formula & space group & case & method & remark & result & expt. \\
\hline
LuAl₂Si₂ & No. 164 & biaxially strained by -1.6% in the (0001) plane & DFT (r2SCAN) & - & calculated Eg 0.00 eV & - \\
In2Te & C2/m & -1.5% biaxial strain in the (001) plane & DFT (LDA) & doubtful & strain-induced change in total energy 4.523 meV atom⁻¹; average in-plane stress (tensile positive) -1.791 GPa & - \\
Mn₂FeGe & No. 123 & - & vdW-DF-cx & - & formation energy from the elements -0.10 eV per atom & - \\
Y₂Sc₆O & No. 225 & - & DFT-PBEsol & without LO-TO splitting & highest-frequency Γ mode without LO–TO splitting 354 1/cm & - \\
Ag₂Se & No. 63 & lattice parameters set to Ag₂S values & evGW0@r2SCAN & - & calculated Eg 1.33 eV & unstrained Ag2Se (P212121): band gap = 0.2 eV (polycrystal) \\
ordered PbHf₀.₅Zr₀.₅O₃ & No. 1 & pressure: 6 GPa & HISS & without LO-TO splitting & highest-frequency Γ mode without LO–TO splitting 842 1/cm & - \\
BeZn₃Se₄ & No. 215 & - & DFT-PBEsol & - & cell volume per atom 20.9 Å3/atom & - \\
TaAu₂Cu & No. 123 & - & DFT-PBEsol & - & cell volume per atom 15.6 Å3/atom & - \\